Calculated properties

WC predicts that orthorhombic barium disilicide (ε_biax = -0.8% in the (010) plane) has a calculated lowest direct bandgap of 0.869 eV. In experiments on BaSi2 (Pnma), the smallest direct gap is 1.39 eV (film, 500 nm, 295 K, direct absorption edge from photocurrent spectrum). evGW@r2SCAN predicts that InGaN₂ (space group P3m1) (under uniaxial strain of -3% in the [0001] direction) has a calculated lowest direct bandgap of 1.610 eV. Measurements on In0.5Ga0.5N (alloy, wurtzite, P63mc) find a band gap of 1.75 eV (film, 295 K, optical absorption).